Simulation summary

Q: What does GGA-PBEsol give for In5PAs4 (space group I-4) (-2% biaxial strain in the (001) plane)?
A: The cell parameter a is 9.365 angstrom, the unit-cell parameter c is 6.179 angstrom, the calculated density is 5.544 g/cm³, the average nearest-neighbor distance ⟨d_NN⟩ is 2.579 angstrom, the shortest As nearest-neighbour distance is 2.616 angstrom and the maximum first-shell bond length around arsenic is 2.621 angstrom.

Q: What does GGA-PBEsol give for Ta4Co6RhCu (space group Cm) (at 3 GPa)?
A: The cell parameter a is 8.338 angstrom, the unit-cell parameter b is 4.744 angstrom, the unit-cell parameter c is 7.636 angstrom, the calculated density is 13.68 g/cm³, the average nearest-neighbor distance ⟨d_NN⟩ is 2.460 angstrom and the shortest Ta nearest-neighbour distance is 2.659 angstrom.

Q: What does PBE+D3(BJ) give for MoReS4 (space group P-3m1)?
A: The cell parameter a is 3.146 angstrom, the unit-cell parameter c is 23.83 angstrom, the calculated density is 6.671 g/cm³, the average nearest-neighbor distance ⟨d_NN⟩ is 2.395 angstrom, the shortest Mo nearest-neighbour distance is 2.399 angstrom and the maximum first-shell bond length around molybdenum is 2.400 angstrom.

Q: What does DFT-LDA give for Sb4Te3Se3 (space group Cm) (-2.25% biaxial strain in the (001) plane)?
A: The cell parameter a is 18.98 angstrom, the unit-cell parameter b is 4.036 angstrom, the unit-cell parameter c is 7.257 angstrom, the calculated density is 6.658 g/cm³, the average nearest-neighbor distance ⟨d_NN⟩ is 2.870 angstrom and the shortest Te nearest-neighbour distance is 2.947 angstrom.

Task: estimate the r2SCAN meta-GGA result for BaSrZrSnO6 (space group F-43m).
Answer: cell parameter a 8.277 angstrom, calculated density 6.218 g/cm³ and average nearest-neighbor distance ⟨d_NN⟩ 2.233 angstrom

Task: estimate the rev-vdW-DF2 result for SnGe7Se5Te3 (space group Pm) ((001) biaxial strain, ε = +1.5%).
Answer: cell parameter a 8.955 angstrom, unit-cell parameter b 4.124 angstrom, unit-cell parameter c 12.29 angstrom, calculated density 5.521 g/cm³, average nearest-neighbor distance ⟨d_NN⟩ 2.654 angstrom and shortest Se nearest-neighbour distance 2.559 angstrom

Task: estimate the GGA-PBEsol result for rosiaite-type strontium metaantimonate (-3% uniaxial strain parallel to [0001]).
Answer: cell parameter a 5.331 angstrom, unit-cell parameter c 5.218 angstrom, calculated density 5.523 g/cm³, average nearest-neighbor distance ⟨d_NN⟩ 2.062 angstrom, shortest O nearest-neighbour distance 2.006 angstrom and maximum first-shell bond length around oxygen 2.006 angstrom
Experimentally, unstrained SrSb2O6 (P-31m) has a = 5.272, c = 5.366 Å.

Task: estimate the PBE+D3(BJ) result for WReSe4 (space group P-6m2).
Answer: cell parameter a 3.278 angstrom, unit-cell parameter c 12.67 angstrom, calculated density 9.666 g/cm³ and average nearest-neighbor distance ⟨d_NN⟩ 2.530 angstrom

Q: What does GGA-PBEsol give for MgLa2Ni2 (space group P4/mbm) ((001) biaxial strain, ε = +2%)?
A: The cell parameter a is 7.640 angstrom, the unit-cell parameter c is 3.773 angstrom, the calculated density is 6.326 g/cm³, the average nearest-neighbor distance ⟨d_NN⟩ is 2.831 angstrom, the shortest La nearest-neighbour distance is 2.935 angstrom and the maximum first-shell bond length around lanthanum is 2.945 angstrom.
When unstrained MgLa2Ni2 (Mo2FeB2 type, P4/mbm) is measured, a = 7.645 Å.

Task: estimate the PBE+D3(BJ) result for 4H-tin disulfide ((0001) biaxial strain, ε = -0.8%).
Answer: cell parameter a 3.639 angstrom, unit-cell parameter c 11.73 angstrom, calculated density 4.514 g/cm³, average nearest-neighbor distance ⟨d_NN⟩ 2.575 angstrom, shortest S nearest-neighbour distance 2.575 angstrom and maximum first-shell bond length around sulfur 2.576 angstrom
Measurements on unstrained SnS2 (berndtite-4H, P63mc) find a = 3.65, c = 11.8 Å. Measurements on unstrained SnS2 (hexagonal, P-3m1) find a density of 4.5 g/cm³.

Task: estimate the PBE+U result for Gd3Ag4Ge4 (space group Immm).
Answer: cell parameter a 4.388 angstrom, unit-cell parameter b 7.160 angstrom and unit-cell parameter c 14.64 angstrom
As measured, it has a = 4.34, b = 7.07, c = 14.49 Å (orthorhombic, single crystal, single-crystal structure determination, on the paper's own axes).

Q: What does DFT-LDA give for Ti4VCrC4 (space group C2/m) ((001) biaxial strain, ε = -2.4%)?
A: The cell parameter a is 14.25 angstrom, the unit-cell parameter b is 2.893 angstrom, the unit-cell parameter c is 5.004 angstrom, the calculated density is 5.551 g/cm³, the average nearest-neighbor distance ⟨d_NN⟩ is 2.025 angstrom and the shortest C nearest-neighbour distance is 2.021 angstrom.

Task: estimate the PBE+U result for Sr2MoCrO6 (space group P-1).
Answer: cell parameter a 5.561 angstrom, unit-cell parameter b 5.581 angstrom and unit-cell parameter c 5.619 angstrom

Q: What does r2SCAN meta-GGA give for MgZnS2 (space group Cm)?
A: The cell parameter a is 6.778 angstrom, the unit-cell parameter b is 11.74 angstrom, the unit-cell parameter c is 6.351 angstrom, the calculated density is 3.033 g/cm³, the average nearest-neighbor distance ⟨d_NN⟩ is 2.363 angstrom and the angle between the a and c axes of the conventional cell is 90.00 °.

Q: What does GGA-PBE give for WSiC2 (space group P63mc) (-2% biaxial strain in the (0001) plane)?
A: The cell parameter a is 3.046 angstrom, the unit-cell parameter c is 11.37 angstrom, the calculated density is 8.575 g/cm³, the average nearest-neighbor distance ⟨d_NN⟩ is 1.921 angstrom, the shortest Si nearest-neighbour distance is 1.852 angstrom and the maximum first-shell bond length around silicon is 1.955 angstrom.

Task: estimate the GGA-PBE result for MnFe6Co (space group P4/mmm) (P4/mmm order with 100% unlike pairs).
Answer: cell parameter a 5.659 angstrom, unit-cell parameter c 2.839 angstrom, calculated density 8.200 g/cm³ and average nearest-neighbor distance ⟨d_NN⟩ 2.451 angstrom

Task: estimate the GGA-PBE result for RhPt2 (space group P-3m1).
Answer: cell parameter a 2.777 angstrom, unit-cell parameter c 6.787 angstrom, calculated density 18.06 g/cm³, average nearest-neighbor distance ⟨d_NN⟩ 2.744 angstrom, shortest Rh nearest-neighbour distance 2.744 angstrom and maximum first-shell bond length around rhodium 2.777 angstrom

Task: estimate the r2SCAN meta-GGA result for rhombohedral bismuth ferrite (space group R3c) (4 GPa).
Answer: cell parameter a 5.534 angstrom, unit-cell parameter c 13.60 angstrom, calculated density 8.642 g/cm³, average nearest-neighbor distance ⟨d_NN⟩ 2.012 angstrom, shortest Bi nearest-neighbour distance 2.304 angstrom and maximum first-shell bond length around bismuth 2.447 angstrom
Measurements on BiFeO3 (rhombohedral R3c) at ambient pressure find a density of 8.33 g/cm³ (powder, X-ray density, XRD Rietveld). Measurements on BiFeO3 (rhombohedrally distorted perovskite, R3c) at ambient pressure find a = 5.578, c = 13.868 Å (hexagonal setting).

Task: estimate the GGA-PBEsol result for Cu2NF (space group P-4m2).
Answer: cell parameter a 2.875 angstrom, unit-cell parameter c 5.543 angstrom, calculated density 5.801 g/cm³ and average nearest-neighbor distance ⟨d_NN⟩ 1.930 angstrom

Q: What does GGA-PBEsol give for ordered AlP0.5As0.5 (space group R3m) ((0001) biaxial strain, ε = +2.4%)?
A: The cell parameter a is 4.036 angstrom, the unit-cell parameter c is 19.07 angstrom, the calculated density is 2.960 g/cm³, the average nearest-neighbor distance ⟨d_NN⟩ is 2.411 angstrom, the shortest P nearest-neighbour distance is 2.373 angstrom and the maximum first-shell bond length around phosphorus is 2.436 angstrom.

Task: estimate the GGA-PBE result for TmFe2Al10 (space group Cmcm).
Answer: cell parameter a 8.918 angstrom, unit-cell parameter b 10.10 angstrom and unit-cell parameter c 8.949 angstrom

Task: estimate the GGA-PBE result for w-aluminum nitride ((0001) biaxial strain, ε = -2%).
Answer: cell parameter a 3.069 angstrom, unit-cell parameter c 5.077 angstrom, calculated density 3.286 g/cm³, average nearest-neighbor distance ⟨d_NN⟩ 1.881 angstrom, shortest N nearest-neighbour distance 1.881 angstrom and maximum first-shell bond length around nitrogen 1.909 angstrom
Experimentally, unstrained AlN (2H, P63mc) has a density of 3.26 g/cm³. Experimentally, unstrained AlN (P63mc) has a = 3.111, c = 4.98 Å.

Task: estimate the GGA-PBE result for BeZn2 (space group Amm2) ((100) biaxial strain, ε = -1%).
Answer: cell parameter a 4.074 angstrom, unit-cell parameter b 2.640 angstrom, unit-cell parameter c 13.94 angstrom, calculated density 6.194 g/cm³, average nearest-neighbor distance ⟨d_NN⟩ 2.518 angstrom and shortest Zn nearest-neighbour distance 2.498 angstrom

Q: What does rev-vdW-DF2 give for GaBNP (space group P3m1) (1.5 GPa)?
A: The cell parameter a is 2.586 angstrom, the unit-cell parameter c is 8.898 angstrom, the calculated density is 4.044 g/cm³, the average nearest-neighbor distance ⟨d_NN⟩ is 2.040 angstrom, the shortest P nearest-neighbour distance is 2.586 angstrom and the maximum first-shell bond length around phosphorus is 2.757 angstrom.